First-principles data

r2SCAN0 run on Pd8Pt7TiF48 in R-3 (remark: the magnetic order is undecided) finished: largest local moment = 1.52 Bohr magnetons, magnetisation μ0M = 0.22 T, magnetic energy difference ΔE = E_other − EFM (lowest-energy other order) = 2 meV per magnetic atom
OFR2 run on L10 PtNi finished: largest local moment = 0.78 Bohr magnetons, magnetisation μ0M = 0.49 T, unsigned degree of spin polarisation at EF = 57 %, magnetic energy difference ΔE = E_other − EFM (lowest-energy other order) = 33 meV per magnetic atom; vs experimental value: Ni0.5Pt0.5 (alloy, Fm-3m): ordered moment = 0.28 μB (for Ni, magnetic diffuse neutron scattering); PtNi (disordered, Fm-3m): saturation moment per atom = 0.25 μB (disordered, vibrating sample magnetometer)
r²SCAN run on triclinic NbHf15O32 in P1, no. 1 (remark: the magnetic order is undecided) finished: largest local moment = 0.47 Bohr magnetons, magnetisation μ0M = 0.02 T, magnetic energy difference ΔE = E_other − EFM (lowest-energy other order) = 0.0 meV per magnetic atom
r²SCAN run on Mn5Co2 in R-3m finished: largest local moment = 3.48 Bohr magnetons, magnetisation μ0M = 0.00 T, unsigned degree of spin polarisation at EF = 0.00 %
r²SCAN run on tetragonal Co4Mn3Si in I4/mmm, no. 139 finished: largest local moment = 3.12 Bohr magnetons, magnetisation μ0M = 1.69 T, unsigned degree of spin polarisation at EF = 99 %, magnetic energy difference ΔE = E_other − EFM (lowest-energy other order) = 106 meV per magnetic atom
r²SCAN run on Ti5Co3 in P4/mmm finished: largest local moment = 1.36 Bohr magnetons, magnetisation μ0M = 0.20 T, unsigned degree of spin polarisation at EF = 18 %, magnetic energy difference ΔE = E_other − EFM (lowest-energy other order) = 16 meV per magnetic atom
r²SCAN run on Co3P in I-4 finished: largest local moment = 1.81 Bohr magnetons, magnetisation μ0M = 1.03 T, unsigned degree of spin polarisation at EF = 51 %, magnetic energy difference ΔE = E_other − EFM (lowest-energy other order) = 49 meV per magnetic atom
r²SCAN run on orthorhombic RuCrP in Pnma, no. 62 finished: largest local moment = 3.01 Bohr magnetons, magnetisation μ0M = 0.00 T, magnetic energy difference ΔE = E_other − EFM (lowest-energy other order) = -265 meV per magnetic atom
r2SCAN+U run on grattarolaite (Fe3O3(PO4)) in R3m finished: largest local moment = 3.85 Bohr magnetons, magnetisation μ0M = 0.00 T, magnetic energy difference ΔE = E_other − EFM (lowest-energy other order) = -171 meV per magnetic atom; vs experimental value: ordered moment = 4.3 μB (rhombohedral, non-centrosymmetric, powder, for Fe)
r²SCAN run on tetragonal Mg3CuO4 in I4/mcm, no. 140 finished: largest local moment = 0.55 Bohr magnetons, magnetisation μ0M = 0.00 T, magnetic energy difference ΔE = E_other − EFM (lowest-energy other order) = -61 meV per magnetic atom
r²SCAN run on Ag3PdF6 in P21/c finished: largest local moment = 0.63 Bohr magnetons, magnetisation μ0M = 0.08 T, magnetic energy difference ΔE = E_other − EFM (lowest-energy other order) = 2 meV per magnetic atom
r²SCAN run on tetragonal Fe2UGe2 in I4/mmm, no. 139 finished: largest local moment = 2.78 Bohr magnetons, magnetisation μ0M = 0.34 T, unsigned degree of spin polarisation at EF = 44 %, magnetic energy difference ΔE = E_other − EFM (lowest-energy other order) = -29 meV per magnetic atom
r2SCAN+rVV10 run on orthorhombic ThY2N in Immm, no. 71 (remark: the magnetic order is undecided) finished: largest local moment = 0.06 Bohr magnetons, magnetisation μ0M = 0.07 T, unsigned degree of spin polarisation at EF = 4 %
r²SCAN run on ScHf4NbSi4 in P4/m finished: largest local moment = 0.15 Bohr magnetons, magnetisation μ0M = 0.05 T, unsigned degree of spin polarisation at EF = 6 %
r2SCAN+rVV10 run on EuErTe2 in R-3m (remark: 4f moments left out; the magnetic order is undecided) finished: largest local moment = 6.90 Bohr magnetons, magnetisation μ0M = 0.00 T, unsigned degree of spin polarisation at EF = 0.00 %, magnetic energy difference ΔE = E_other − EFM (lowest-energy other order) = -2 meV per magnetic atom
r²SCAN run on BiIr2O6 in P-31m finished: largest local moment = 0.55 Bohr magnetons, magnetisation μ0M = 0.00 T, magnetic energy difference ΔE = E_other − EFM (lowest-energy other order) = -24 meV per magnetic atom